Simulation summary

Compound & Space group & Functional & B$_0$ [GPa] & measured \\
\hline
GaAl$_2$NP$_2$ & P3m1, No. 156 & PBEsol & 103 & - \\
Na4AuIBrCl & P2/m & PBEsol & 21 & - \\
In$_2$SnSe & I-42d, No. 122 & PET-OMAD-S (machine-learned potential) & 39 & - \\
TaMoNiAl & F-43m, No. 216 & EAM (force field) & 119 & - \\
Ga$_2$GeS & I-42d, No. 122 & MACE-MPA-0 (machine-learned potential) & 57 & - \\
Ti2GeSi & Amm2 & PBEsol & 117 & - \\
molybdenum diphosphide & C2/m, No. 12 & PET-OMAD-S (machine-learned potential) & 179 & MoP2 (Cmc21): bulk modulus = 238 GPa (equation-of-state fit to compression data) \\
Cs$_4$Sr$_4$AsPBi$_2$ & I4mm, No. 107 & MACE-MPA-0 (machine-learned potential) & 17 & - \\
VCrPt$_4$ & Pmmm, No. 47 & PBEsol & 266 & - \\
Zr2AuGa & P4/mmm & PBEsol & 130 & - \\
B2AsP & P-4m2 & r2SCAN & 156 & - \\
ordered Zn0.5Cd0.5S0.25Se0.25Te0.5 & No. 42 & MACE-MPA-0 (machine-learned potential) & 45 & - \\